With LAK, we obtain for aluminium arsenide ((001) biaxial strain, ε = -3%) (remark: without LO-TO splitting) a highest Γ-point phonon frequency of 380 1/cm. Measurements on unstrained AlAs (zinc blende, F-43m) find a highest zone-centre phonon of 363 cm⁻¹ (Raman).
With GGA-PBEsol, we obtain for sodium lanthanum oxide [R-3m, rhombohedral] (remark: without LO-TO splitting) a highest Γ-point phonon frequency of 416 1/cm.
Calculations on 1T-platinum ditelluride with r2SCAN+rVV10 (remark: without LO-TO splitting) yield a highest Γ-point phonon frequency of 169 1/cm.
Calculations on bismuth tellurium bromide [P63mc, hexagonal] (same cell size and shape as BiTeCl) with rVV10 (remark: without LO-TO splitting) yield a highest Γ-point phonon frequency of 164 1/cm. Experiment gives BiTeBr (ambient-pressure layered phase, BiTeI type, P3m1) a highest zone-centre phonon of 152 cm⁻¹ (single crystal, 300 K, Raman spectroscopy).
With PET-OMat-S (machine-learned potential), we obtain for Hf3Ge3N8 [R3, rhombohedral] (remark: without LO-TO splitting) a highest Γ-point phonon frequency of 820 1/cm.
With DFT-LDA, we obtain for GeSi5 [P-3m1, trigonal] (remark: without LO-TO splitting) a highest Γ-point phonon frequency of 507 1/cm.
Calculations on CdSb2 [Pna21, orthorhombic] with r²SCAN (remark: without LO-TO splitting) yield a highest Γ-point phonon frequency of 183 1/cm.
Calculations on gamma-GaSe [R3m] with PBE+D3(BJ) (remark: without LO-TO splitting) yield a highest Γ-point phonon frequency of 309 1/cm. As measured, it has a highest zone-centre phonon of 307.4 cm⁻¹ (γ, single crystal, 298 K, A1 mode, Raman scattering).
Calculations on marcasite FeS2 [Pnnm] (+0.8% uniaxial strain along [001]) with GGA-PBE (remark: without LO-TO splitting) yield a highest Γ-point phonon frequency of 462 1/cm. Measurements on unstrained FeS2 (Pnnm) find a highest zone-centre phonon of 455 cm⁻¹ (Raman scattering).
Calculations on IrPd2PtSi4 [Pm, monoclinic] with SevenNet-l3i5 (machine-learned potential) (remark: without LO-TO splitting) yield a highest Γ-point phonon frequency of 371 1/cm.
Calculations on TaTiCN [P4/mmm, tetragonal] with GGA-PBE (remark: without LO-TO splitting) yield a highest Γ-point phonon frequency of 605 1/cm.
Calculations on cadmium(II) telluride (ε_[001] = -1%, uniaxial) with Stillinger-Weber (force field) (remark: without LO-TO splitting) yield a highest Γ-point phonon frequency of 171 1/cm. Measurements on unstrained CdTe (F-43m) find a highest zone-centre phonon of 141 cm⁻¹ (Raman scattering).
With GGA-PBE, we obtain for ordered Ge0.2Si0.8C [I-4m2, tetragonal] (same cell size and shape as SnSi4C5) (remark: without LO-TO splitting) a highest Γ-point phonon frequency of 836 1/cm.
With DFT-LDA, we obtain for wurtzite SiGe [P63mc] (-1.2% uniaxial strain along [0001]) (remark: without LO-TO splitting) a highest Γ-point phonon frequency of 420 1/cm. Experimentally, Si0.5Ge0.5 (diamond-type random alloy, Fd-3m) has a highest zone-centre phonon of 490 cm⁻¹ (film, 300 K, Raman scattering).
Calculations on Hg3MgS2Se2 [P3m1, trigonal] with PET-OMAD-S (machine-learned potential) (remark: without LO-TO splitting) yield a highest Γ-point phonon frequency of 291 1/cm.
With PET-MAD-S 1.6 (machine-learned potential), we obtain for ZnLi3 [I4/mmm, tetragonal] (remark: without LO-TO splitting) a highest Γ-point phonon frequency of 383 1/cm.
Calculations on a sheet of WS2 with PET-OMat-S (machine-learned potential) (remark: without LO-TO splitting) yield a highest Γ-point phonon frequency of 425 1/cm.
With GGA-PBE, we obtain for Pb4CGe3 [Amm2, orthorhombic] (remark: without LO-TO splitting) a highest Γ-point phonon frequency of 384 1/cm.
Calculations on TaMoO4 [P21/c] with MACE-MPA-0 (machine-learned potential) (remark: without LO-TO splitting) yield a highest Γ-point phonon frequency of 753 1/cm.
With GGA-PBEsol, we obtain for InSc2BN4 [P2/m, monoclinic] (remark: without LO-TO splitting) a highest Γ-point phonon frequency of 1534 1/cm.
With MACE-MPA-0 (machine-learned potential), we obtain for hcp scandium (remark: without LO-TO splitting) a highest Γ-point phonon frequency of 224 1/cm. In experiments on it, the highest zone-centre phonon is 230.5 cm⁻¹ (inelastic neutron scattering).
With GGA-PBEsol, we obtain for ordered PbS0.5Se0.5 [R-3m, rhombohedral] ((0001) biaxial strain, ε = +4.5%) (remark: without LO-TO splitting) a highest Γ-point phonon frequency of 176 1/cm.
With PET-OMAD-S (machine-learned potential), we obtain for BiRbO3 [Pm-3m, cubic] (remark: without LO-TO splitting) a highest Γ-point phonon frequency of 494 1/cm.
With GGA-PBE, we obtain for Al2GaSb3 [I-4m2, tetragonal] (remark: without LO-TO splitting) a highest Γ-point phonon frequency of 326 1/cm.
Calculations on ordered Cd0.5Zn0.5Te [P3m1, trigonal] with PBEsol+D3 (remark: without LO-TO splitting) yield a highest Γ-point phonon frequency of 194 1/cm.
Calculations on GaAl3N4 [P-43m] (-3% biaxial strain in the (001) plane, other dimensions held) with GGA-PBEsol (remark: without LO-TO splitting) yield a highest Γ-point phonon frequency of 760 1/cm.
With AM05, we obtain for CdCuO2 [P4/mmm] (remark: without LO-TO splitting) a highest Γ-point phonon frequency of 596 1/cm.
With PET-MAD-S 1.6 (machine-learned potential), we obtain for SnGeSi8C10 [R3m, rhombohedral] (remark: without LO-TO splitting) a highest Γ-point phonon frequency of 925 1/cm.
Calculations on AlSbP2Cl2 [P2/m] with SevenNet-l3i5 (machine-learned potential) (remark: doubtful: it relaxed to a cell whose proportions differ from the given one's by over 8%; without LO-TO splitting) yield a highest Γ-point phonon frequency of 461 1/cm.
Calculations on boron nitride [Fmm2, orthorhombic] ((010) biaxial strain, ε = +3%) with DFT-LDA (remark: without LO-TO splitting) yield a highest Γ-point phonon frequency of 1253 1/cm. When unstrained BN (hexagonal, P63/mmc) is measured, the highest zone-centre phonon is 1370 cm⁻¹ (Lorentz oscillator parameters from literature infrared data).
Calculations on fluorite magnesium difluoride [Fm-3m, cubic] with GGA-PBE (remark: without LO-TO splitting) yield a highest Γ-point phonon frequency of 385 1/cm. As measured, MgF2 (P42/mnm) has a highest zone-centre phonon of 515 cm⁻¹ (polarized Raman scattering at room temperature).
Calculations on TiSiC2 [R3m, rhombohedral] with PET-MAD-S 1.6 (machine-learned potential) (remark: without LO-TO splitting) yield a highest Γ-point phonon frequency of 781 1/cm.